DFT results

Task: estimate the r²SCAN result for SnFCl (P4/nmm) (at the lattice parameters of PbFCl).
Answer: softest optical mode frequency at q = 0 (negative if unstable) -104.8 cm^-1

Q: What does optB88-vdW give for CdZnH2F2 (Cmmm)?
A: The mean atomic volume is 12.2 Å^3/atom.

Q: What does rigid-ion Morse (force field) give for MgTiO3 (P4mm) (pressure: 10 GPa) (remark: doubtful: it relaxed to a cell whose proportions differ from the given one's by over 8%)?
A: The mean atomic volume is 10.8 Å^3/atom.
In the lab, MgTiO3 (R-3) at ambient pressure shows a volume of 10.26 Å³/atom (diffraction).

Q: What does r²SCAN give for MoAs (P63/mmc)?
A: The mean atomic volume is 16.2 Å^3/atom.

Q: What does r2SCAN+D3(BJ) give for AlNbAs2Cl2 (P2/m) (at 2 GPa)?
A: The mean atomic volume is 19.7 Å^3/atom.

Task: estimate the PBE result for HfTaN2 (P-6m2).
Answer: mean atomic volume 11.2 Å^3/atom

Task: estimate the PBEsol result for KBiHf2O6 (Amm2).
Answer: formation enthalpy -2.70 eV atom⁻¹

Q: What does PBE give for CaCdF4 (Cmmm) (remark: doubtful; without LO-TO splitting)?
A: The highest optical phonon frequency at Γ is 445 cm^-1.

Q: What does HSE06 give for a 2D sheet of GeSSe (-1.6% in-plane biaxial strain) (remark: doubtful: the step to a band edge, which was taken from another method's bands, may not hold here)?
A: The CBM depth below vacuum is 5.16 eV.

Task: estimate the SevenNet-0 (machine-learned potential) result for Y2Al3BN6 (Cm).
Answer: formation enthalpy -1.15 eV atom⁻¹

Q: What does SevenNet-0 (machine-learned potential) give for InGaAl2O6 (Cm) (remark: without LO-TO splitting)?
A: The highest optical phonon frequency at Γ is 785 cm^-1.

Task: estimate the PBEsol result for a 2D sheet of TiSTe (+3% uniaxial strain along the shortest lattice vector) (remark: doubtful).
Answer: D(E) averaged from about 0.2 eV below to about 0.2 eV above EF 0.332 states/eV per atom